| compound | space group | system | method | result | expt. |
|---|---|---|---|---|---|
| Hf2Se3Te | P3m1 | - | HSE06+D3(BJ) | DOS near EF (about ±0.2 eV) 0.108 states/eV per atom; GH 30.45 GPa; Young's modulus (Voigt–Reuss–Hill average) 72.85 GPa; elastic stiffness constant C11 115.0 GPa; elastic stiffness constant C12 19.72 GPa; elastic stiffness constant C13 12.41 GPa | - |
| Mn3ZnC | Pm-3m | +2.4% biaxial strain in the (110) plane | MS-B86bl | DOS near EF (about ±0.2 eV) 0.426 states/eV per atom; DOS spin polarization near EF -13.99 %; maximum local spin moment 3.368 μB; average in-plane normal stress (+ tensile, − compressive) 5.683 GPa | unstrained Mn3ZnC (Pm-3m): ordered moment 1.3 μB (powder, for Mn, 295 K, neutron diffraction) |
| tetragonal LaPdZnGe₂ | I4̄m2 | -1% (110) biaxial strain | HSE06 hybrid DFT | DOS near EF (about ±0.2 eV) 0.188 states/eV per atom; total energy per atom referenced to zero strain 2.203 meV/atom; average in-plane normal stress (+ tensile, − compressive) -1.786 GPa | - |
| Ti3NbMoSi3 | P4mm | on the lattice of Ti3NbMoAl3 | HSE06 hybrid DFT | DOS near EF (about ±0.2 eV) 0.336 states/eV per atom; DOS spin polarization near EF -2.18 %; maximum local spin moment 0.772 μB | - |
| tetragonal YAlSi | I4₁md | - | r2SCAN+SOC | DOS near EF (about ±0.2 eV) 0.114 states/eV per atom | - |
| L12 Cu₃Al | - | - | HSE12s | DOS near EF (about ±0.2 eV) 0.225 states/eV per atom; mean magnitude of the group velocity on the Fermi surface 14.03 10⁵ m/s | - |
| orthorhombic Ti₂RuSi₂ | Immm | +0.8% (001) biaxial strain | TM | DOS near EF (about ±0.2 eV) 0.680 states/eV per atom; total energy per atom referenced to zero strain 2.464 meV/atom; average in-plane normal stress (+ tensile, − compressive) 3.584 GPa | - |
| tetragonal YMo₅ | P4/mmm | constrained to the ScMo₅ lattice | TPSS | DOS near EF (about ±0.2 eV) 0.745 states/eV per atom | - |
| monoclinic Sr₂N₂Cl | C2/c | -1% (001) biaxial strain | r2SCAN-L | DOS near EF (about ±0.2 eV) 0.456 states/eV per atom | - |
| orthorhombic BaCaSnSb₂ | Cmc2₁ | constrained to the BaCaZnSb₂ lattice | r2SCAN meta-GGA | DOS near EF (about ±0.2 eV) 0.202 states/eV per atom | - |
| tetragonal ordered Ba₀.₅Ca₀.₅NiSi | P4mm | - | vdW-DF3-opt2 | DOS near EF (about ±0.2 eV) 0.734 states/eV per atom | - |
| monoclinic AuPb | P2₁/m | - | WC | DOS near EF (about ±0.2 eV) 0.411 states/eV per atom | - |